DFT results

SevenNet-0 (machine-learned potential) run on cubic LiBa4Ta3O12 (space group Im-3m, cubic) finished: volume per atom = 14.3 Å3/atom [expt.: LiBa4Ta3O12 (P63mc): volume = 13.91 Å³/atom (diffraction)]